Calculated properties

IrRhAl2 [P4/mmm]
functional: GGA-PBE
lowest zone-center optical phonon frequency (negative if imaginary): 129.2 cm-1

body-centered tetragonal indium, +3% shear deformation between [001] and [100]
functional: GGA-PBE
remark: doubtful: the k-mesh, or the interpolation on it, may be too coarse
direction-averaged Drude plasma frequency: 10.79 eV
orientation-averaged ρλ product: 6.929 10⁻¹⁶ Ω m²
experiment: unstrained In (I4/mmm): plasma energy 10.9 eV (unrestricted Drude plus two-Lorentz fit)